Simulation summary

Crystal; Symmetry; System; Theory; Remark; Result; measured
rocksalt-derived Mg₂NbN₃; C2/m; -; DFT (r2SCAN); -; static permittivity 150; -
Mn₂P; P4/nmm; -; hybrid DFT (HSE06); "not the ground state; doubtful"; lowest optical phonon at the zone centre (negative if imaginary) 110.1 cm⁻¹; -
ordered Cs₀.₅Li₀.₅S; Imm2; -; DFT (PBEsol); -; "lowest optical phonon at the zone centre (negative if imaginary) 65.91 cm⁻¹; mean electronic relative permittivity 2.942; long-wavelength refractive index (mean over directions) 1.715"; -
PtPdSi₄; P4/mmm; -; DFT (r2SCAN); -; volume 16 Å³ per atom; -
Lu₄NO₃; Pm3̄m; fixed Sc₄NO₃ cell; DFT (r2SCAN); -; "mean distance to the nearest neighbour 2.227 Å; mean distance from the Lu site to its 6 nearest neighbours 2.227 Å"; -
Mo₅Pt; Cmmm; -; PET-MAD-S 1.6 (machine-learned potential); -; energy of formation 0.0 eV per atom; -
Ca₃SrTaNbO₉; P3m1; -; HSE06+BSE; -; "binding energy of the lowest direct exciton 0.687 eV; refractive index at 589 nm with excitons 2.067"; -
Ta₂MoN₃; R32; -1% axial strain in the [0001] direction; DFT (PBEsol); -; "density of states within about 0.2 eV of the Fermi level 0.378 states/eV per atom; energy relative to the unstrained cell 2.309 meV/atom; uniaxial stress, positive in tension -6.989 GPa"; -
ZnSe₂C₂O₆F₆; R3̄; -; rVV10; -; "elastic constant C33 32.37 GPa; elastic constant C44 6.96 GPa; highest zone-centre vibration of the computed cell 1100 cm⁻¹; Poisson's ratio (Hill average) 0.247"; -
Sn2GePb5; Cmm2; -; DFT (LDA); -; lowest optical phonon at the zone centre (negative if imaginary) 15.06 cm⁻¹; -
Y₄CuAg₃Sn₂; Cm; -; DFT (r2SCAN); -; "density of states within about 0.4 eV of the Fermi level 0.628 states/eV per atom; highest zone-centre vibration of the computed cell 185.1 cm⁻¹"; -
CaCu3B; P4mm; on the lattice of CaPd3B; r2SCAN+rVV10; -; density of states within about 0.2 eV of the Fermi level 0.374 states/eV per atom; -
MgSc₂ZrN₄; I4̄2m; -; hybrid DFT (HSE06); -; mean electron mass 1.50 electron masses; -
LiLu₂RuO₆; P2₁/c; -; SevenNet-l3i5 (machine-learned potential); -; volume 11 Å³ per atom; -
Gd₂B; R3̄m; -; SOGGA; -; volume 24 Å³ per atom; -
ordered PbSe₀.₅Te₀.₅; R3̄m; (0001) in-plane biaxial strain of -1.5%; HISS+SOC; -; calculated band gap 0.0 eV; unstrained PbSe0.5Te0.5 (alloy, Fm-3m): band gap = 0.3 eV (300 K, optical gap)
ordered HfS₁.₂₅Te₀.₇₅; Pm; -; r2SCAN+D3(BJ); -; density of states within about 0.4 eV of the Fermi level 0.115 states/eV per atom; -
GaAlInB₂N₅; Cm; -; DFT (PBEsol); -; static permittivity 14; -
MgZrN₂; R3̄m; -; DFT (r2SCAN); -; "lattice constant a 3.212 Å; lattice constant c 15.37 Å; density 5.207 g/cm³; mean distance to the nearest neighbour 2.238 Å; shortest distance from N to its first shell of neighbours 2.222 Å; longest distance from N to its first shell of neighbours 2.286 Å"; -
HgCdTe2; P3m1; -; HSEsol; -; calculated band gap 0.0 eV; -
NbV₃O₁₀; P1; -; HSE03; -; mean electron mass 0.98 electron masses; -
V3Au; Cmmm; -; DFT (PBEsol); -; "density of states within about 0.2 eV of the Fermi level 1.089 states/eV per atom; mean Fermi velocity 2.652 10⁵ m/s; Drude plasma energy (mean over directions) 4.826 eV; resistivity times mean free path, ρλ (mean over directions) 8.313 10⁻¹⁶ Ω m²"; -
MgMoRu2; P4/mmm; -; DFT (PBEsol); -; bulk modulus 184 GPa; -
Ta₂CN; P3m1; -; HSE03; -; "density of states within about 0.2 eV of the Fermi level 0.479 states/eV per atom; mean Fermi velocity 4.188 10⁵ m/s"; -